Calculated properties

Crystal  Symmetry  Case  Theory  Remark  Result  measured
monoclinic SbTeSe4  C2/m  R-3m order  rev-vdW-DF2  -  average DOS within approximately ±0.4 eV of the Fermi level 0.343 states/eV per atom; energy per atom referenced to the C2/c atomic arrangement 0.353 meV atom⁻¹  -
rhombohedral BiSb3S3  R-3m  +2% biaxial strain in the (0001) plane  r²SCAN-L  -  average DOS within approximately ±0.4 eV of the Fermi level 0.102 states/eV per atom  -
Cu3Sn  I4/mmm  -  PBEsol+SOC  -  average DOS within approximately ±0.2 eV of the Fermi level 0.245 states/eV per atom; mean Fermi speed 9.514 10⁵ m/s  -
chalcopyrite CdGeP2  -  +1.6% biaxial strain in the (110) plane  DD-r²SCANH  -  calculated smallest direct gap 1.475 eV; median of the optical transition energies 4.395 eV  CdGeP2 (chalcopyrite, I-42d): band gap 1.72 eV (300 K, direct, undoped)
cubic NiGe  Pm-3m  -  DFT (PBEsol)  -  mean atomic volume 13 Å³ per atom  NiGe (Pnma): volume 13.40 Å³/atom (diffraction)
tetragonal EuCu4Sn2  I4/mcm  -  r2SCAN meta-GGA  -  average DOS within approximately ±0.4 eV of the Fermi level 0.940 states/eV per atom; spin polarisation near the Fermi level 70.71 %; largest on-site spin moment 6.912 μB  -
orthorhombic CoPtAgCu  Pmm2  -  DFT (PBEsol)  without LO-TO splitting  maximum zone-center phonon frequency (no LO-TO splitting) 240 1/cm  -
NbPdNO  P4/nmm  -  HSE06 hybrid DFT  -  average DOS within approximately ±0.2 eV of the Fermi level 0.305 states/eV per atom  -
monoclinic ordered Rb1.5K0.5ZnPb  Pm  -  DFT-LDA  doubtful: the gap is so narrow that the bands may be crossed or inverted  calculated band-gap energy 0.1 eV  -
tetragonal FeAlSn  I4mm  +2.25% biaxial strain in the (001) plane  DFT (PBEsol)  -  average DOS within approximately ±0.2 eV of the Fermi level 0.202 states/eV per atom; mean Fermi speed 5.699 10⁵ m/s; spin polarisation near the Fermi level 89.24 %; largest on-site spin moment 1.196 μB; MAE (positive for easy axis) 0.038 meV atom⁻¹; Ku 0.391 MJ/m³  -
double perovskite LiLa2NbO6  -  -  r2SCAN meta-GGA  -  me* 2.13 mₑ  -
Ni  Pm-3n  -  EAM (force field)  -  mean atomic volume 11 Å³ per atom  Ni (Fm-3m): volume 10.94 Å³/atom (293 K, diffraction)
Tl4CdHgSi2Se8  P-42m  -  GW (G₀W₀@r²SCAN)  -  threshold energy for strong absorption (10 per micrometer) 2.625 eV; optical reflectance for 589 nm light 27.15 %; real refractive index (589 nm) 3.176; real refractive index (193 nm) 1.805; optical constant k at λ = 193 nm 2.000  -
In5GaSb6  C222  -  r2SCAN meta-GGA  -  lattice parameter a 6.487 Å; unit-cell edge length b 19.45 Å; unit-cell parameter c 6.488 Å; density 5.575 g/cm3; avg. NN distance rNN 2.771 Å  -
tetragonal NaAlTiSe4  I-4  -  SevenNet-l3i5+D3(BJ) (machine-learned potential)  -  bulk modulus B0 20 GPa  -
tetragonal Au3Mg  I4/mmm  +2% uniaxial strain along [001]  OFR2  -  mean atomic volume 17 Å³ per atom  unstrained Au3Mg (Cmcm): volume 16.92 Å³/atom (diffraction)